DFT results

1. NbV5N3 (Cm, monoclinic): PET-OMat-S (machine-learned potential) mean atomic volume 11.1 Å3/atom
2. CsCl-type RhIn, +0.8% isotropic strain within the (110) plane: GGA-PBEsol mean atomic volume 16.3 Å3/atom; vs measured: unstrained RhIn (Pm-3m): volume 16.32 Å³/atom (diffraction)
3. Y2GaTe (R-3m, rhombohedral): vdW-DF3-opt1 mean atomic volume 26.6 Å3/atom
4. In5GaAs3PSb2 (P1, triclinic), +2.4% isotropic strain within the (010) plane: PET-MAD-S 1.6 (machine-learned potential) mean atomic volume 29.5 Å3/atom
5. Sn4AsI2Br3 (C2/m, monoclinic): PET-OMat-S (machine-learned potential) mean atomic volume 36.4 Å3/atom
6. Zr3TaC4 (Cmmm, orthorhombic): HSE mean atomic volume 12.3 Å3/atom
7. B2 NiMn (Pm-3m, cubic): rMS-RPBEl mean atomic volume 12.5 Å3/atom; vs measured: volume 13.23 Å³/atom (diffraction)
8. MgZnO2 (P4/mmm, tetragonal), at 15 gigapascals: PET-OMat-S (machine-learned potential) mean atomic volume 9.2 Å3/atom
9. Nb2Mo3 (C2/m, monoclinic): r²SCAN mean atomic volume 16.5 Å3/atom
10. Co4Pd5 (I4/mmm, tetragonal): EAM (force field) mean atomic volume 13.3 Å3/atom
11. MgCu2SiS4 (I-42m), +1.5% biaxial strain in the (001) plane: r²SCAN+D3(BJ) mean atomic volume 18.4 Å3/atom; vs measured: unstrained MgCu2SiS4 (Pmn21): volume 18.83 Å³/atom (293 K, diffraction)
12. HfTi2In3 (P-3m1, trigonal): r²SCAN mean atomic volume 20.1 Å3/atom